Calculated properties

Task: estimate the DFT (r2SCAN) result for NaLiGeTeO₆ (space group R3).
Answer: a 5.066 Å and unit-cell edge length c 15.39 Å

Task: estimate the DFT-PBEsol result for a substitutional barium impurity at the yttrium site (site 2 of 2) in Y₂Sc₃GaN₆ (space group P3m1) (substituted fraction x = 1/8).
Answer: a 3.261 Å, unit-cell edge length c 15.82 Å, mean dopant–neighbour distance over the 6 closest atoms 2.545 Å and lattice volume change on a per-atom basis 1.969 %

Task: estimate the PBE+D3(BJ) result for ZrBr₃ (space group P6₃/mcm).
Answer: a 6.722 Å and unit-cell edge length c 6.177 Å
Measurements on it find a = 6.728, c = 6.299 Å.

Q: What does DFT-PBEsol give for Cu₄Al₃ (space group C2/m)?
A: The a is 8.481 Å, the b-axis length is 2.742 Å, the unit-cell edge length c is 7.768 Å, the volumetric mass density is 6.174 g cm⁻³, the mean nearest-neighbor separation is 2.534 Å and the β (conventional cell) is 93.58 °.
Experiment gives Cu4Al3 (ζ) a density of 5.6 g/cm³.